Simulation summary

At the MGGAC level, C$_{10}$H$_6$Cl$_2$N$_2$S$_2$ in P$\bar{1}$ shows a calculated direct band gap of 3.109 eV. At the r2SCAN level, calcium phosphide (Ca$_5$P$_8$) in C2/m (+1% biaxial strain in the (001) plane) shows a calculated direct band gap of 1.491 eV. At the MN15 level, ordered Cd$_{0.5}$Mg$_{0.5}$S in I$\bar{4}$2d shows a calculated direct band gap of 4.483 eV. According to LAK, scandium indium aluminum nitride (Sc$_3$InAlN$_5$) in R3m (-1.5% biaxial strain in the (10-10) plane) has a calculated direct band gap of 2.216 eV. At the r2SCAN level, 36H-SiC in P3m1 shows a calculated direct band gap of 3.357 eV. As measured, SiC (3C, F-43m) has a smallest direct gap of 6.0 eV (298 K). At the HSE12 level, Ba$_2$HgSbBi in Cmc2$_1$ shows a calculated direct band gap of 0.399 eV. According to LDA, α-CF4 in C2/c (at 4 GPa) has a calculated direct band gap of 9.745 eV. According to mBJ, SnZrSi$_2$O$_8$ in I$\bar{4}$ has a calculated direct band gap of 4.376 eV. At the HSE06+D3(BJ) level, C$_5$H$_6$N$_2$O$_5$ in P$\bar{1}$ (at 3 GPa) shows a calculated direct band gap of 3.672 eV and a harmonic mean of the directional hole effective masses of 1.829 m_e. According to evGW@r²SCAN, barium strontium tungsten oxide (Ba$_2$SrWO$_6$) in C2/m has a calculated direct band gap of 5.294 eV. According to optB88-vdW, Bi4SSeTe4 in Cm has a calculated direct band gap of 0.498 eV. According to rSCAN, Sr2ScTaO6 in P4/mmm has a calculated direct band gap of 1.857 eV. According to HSE06+D3, BiOF in R-3m (+1.5% shear strain between [1-100] and [0001]) has a calculated direct band gap of 4.484 eV, an energy difference ΔE with respect to the unstrained lattice of 0.461 meV atom⁻¹ and a shear component of the stress tensor of 0.491 GPa. Experimentally, unstrained BiOF (P4/nmm) has a band gap of 3.64 eV. At the HSE06 level, ordered Rb$_{0.4}$Na$_{0.6}$Br in C2/m (+1% uniaxial strain along [001], other dimensions held) shows a calculated direct band gap of 5.173 eV. At the r²SCAN+rVV10 level, C$_6$H$_{18}$Br$_2$N$_2$Pd in C2/m shows a calculated direct band gap of 2.269 eV. At the HSE06 level, Zn$_3$S$_2$Se in R3m shows a calculated direct band gap of 2.757 eV and a harmonic mean of the directional hole effective masses of 0.401 m_e. At the B1WC level, magnesium tin sulfide (Mg$_2$SnS$_4$) in I$\bar{4}$2m (+2.4% biaxial strain in the (100) plane) shows a calculated direct band gap of 3.553 eV. As measured, unstrained Mg2SnS4 (orthorhombic, Pnma) has a band gap of 2.05 eV (approximate). At the PBEsol level, bismuth telluride in R$\bar{3}$c shows a calculated direct band gap of 0.687 eV. As measured, Bi2Te3 (R-3m) has a smallest direct gap of 0.18 eV. According to rVV10, C$_{26}$H$_{18}$Se$_2$ in P$\bar{1}$ (at 1 GPa) has a calculated direct band gap of 1.793 eV. According to HSEsol, C$_7$H$_7$BrN$_2$S in P$\bar{1}$ (at 2 GPa) has a calculated direct band gap of 4.299 eV and a harmonic mean of the directional hole effective masses of 2.074 m_e. At the PBEsol level, lanthanum molybdenum oxide (La$_2$MoO$_6$) in I$\bar{4}$2m shows a calculated direct band gap of 3.638 eV. When it is measured, the band gap is 3.65 eV (powder, absorption edge from reflection spectrum). According to DD-PBE0, TaYSrBaO$_6$ in I$\bar{4}$ has a calculated direct band gap of 5.785 eV. At the rVV10 level, MgZn4SSe4 in R3m shows a calculated direct band gap of 1.241 eV. At the B1WC level, strontium hydride fluoride in P4/nmm shows a calculated direct band gap of 3.853 eV.